Calculated properties

[r2SCAN+rVV10] WMo2S3Se3 in Cm, sheet, 1 layer (remark: doubtful): E_vac − E_VBM = 5.41 eV
[PBE] β-Mn2V2O7 in C2/m, (110) surface, 15.3 Å film: E_vac − E_VBM = 5.43 eV; vs measured: Mn2V2O7 (phase not stated): ionisation energy = 5.5 eV (film, UPS)
[HSE06@PBE] ferroelectric LiNbO3 in R3c, (11-20) surface, 10.3 Å film: E_vac − E_VBM = 8.13 eV
[PBE] Mg2ZnO3 in P-3m1, (10-10) surface, 7.8 Å film: E_vac − E_VBM = 3.85 eV
[HSE06@PBE] Ba2AgSb in Fm-3m, (110) surface, 8.9 Å film (remark: doubtful: the step to a band edge, which was taken from another method's bands, may not hold here): E_vac − E_VBM = 3.08 eV
[PBE] Sr₄CuCoN₄(100) in C2/m, no. 12, film thickness 6.2 Å: E_vac − E_VBM = 1.36 eV
[PBE] CdHgSSe in R3m, (11-20) surface, 8.6 Å film: E_vac − E_VBM = 5.67 eV
[WC] Al₂PSb(112̄0) in P3m1, no. 156, film thickness 8.2 Å: E_vac − E_VBM = 5.00 eV
[r2SCAN] InGaP₂(112̄0) in P3m1, no. 156, film thickness 4.0 Å: E_vac − E_VBM = 5.90 eV
[LAK] W₂MoS₄Se₂, free-standing 2D crystal: E_vac − E_VBM = 5.78 eV
[PBE] perovskite cadmium metastannate(001), film thickness 11.1 Å: E_vac − E_VBM = 6.61 eV
[r2SCAN+rVV10] SnGe₂S₃Se₃ in P31m, no. 157, free-standing 2D crystal, 2L (remark: doubtful): E_vac − E_VBM = 5.89 eV
[WC] InAlSeTe, free-standing 2D crystal (remark: doubtful): E_vac − E_VBM = 4.98 eV
[revPBE] Mo3WS8, sheet: E_vac − E_VBM = 5.68 eV
[HSE06] beta-silicon nitride(0001), film thickness 7.3 Å: E_vac − E_VBM = 6.63 eV
[PBEsol] Si₃H, free-standing 2D crystal, Br-terminated in place of the outermost H: E_vac − E_VBM = 5.28 eV
[LDA] Mo₂S₃Se in P2₁/m, no. 11, free-standing 2D crystal, number of layers: 1 (remark: doubtful): E_vac − E_VBM = 6.24 eV
[HSE06] HgZnSeTe(112̄0) in P3m1, no. 156, film thickness 8.5 Å: E_vac − E_VBM = 5.73 eV
[PBE] W₃S₅Te, free-standing 2D crystal (remark: doubtful): E_vac − E_VBM = 4.94 eV
[PBEsol] Li2CdZnP2 in R3m, (11-20) surface, 6.3 Å film: E_vac − E_VBM = 4.39 eV
[LDA] Ga₂SeS, neutral Se vacancy in a sheet, supercell size: 48 atoms: E_vac − E_VBM = 5.72 eV
[HSE06@PBE] delta-zinc chloride(100), film thickness 6.4 Å: E_vac − E_VBM = 8.53 eV
[PBE] aluminum antimonide(110), film thickness 6.5 Å: E_vac − E_VBM = 4.90 eV; vs measured: ionisation energy = 5.22 eV ((110) face)
[PBE] Hg₅Se₂Te₃(100) in Imm2, no. 44, film thickness 6.9 Å: E_vac − E_VBM = 5.11 eV
[vdW-DF-C09] GaP, (110) film, about 8 Å thick, with As for the outermost P: E_vac − E_VBM = 5.00 eV
[r2SCAN] RbSbF6 in R-3, (11-20) surface, 3.9 Å film: E_vac − E_VBM = 9.99 eV
[PBE] tetragonal hafnium oxide(100), film thickness 3.6 Å: E_vac − E_VBM = 6.20 eV
[PW91] In2Si2O7 in C2/m, (110) surface, 15.4 Å film: E_vac − E_VBM = 7.18 eV
[PBEsol] CsTlI2 in P-3m1, (10-10) surface, 9.0 Å film: E_vac − E_VBM = 5.56 eV
[r2SCAN] In2Sb2Te5Se, sheet (remark: doubtful): E_vac − E_VBM = 5.46 eV
[RPBE] MgAgN(010) in Pnma, no. 62, film thickness 3.6 Å: E_vac − E_VBM = 3.49 eV
[PBE+D3] indium nitride(101̄0), film thickness 6.1 Å: E_vac − E_VBM = 5.20 eV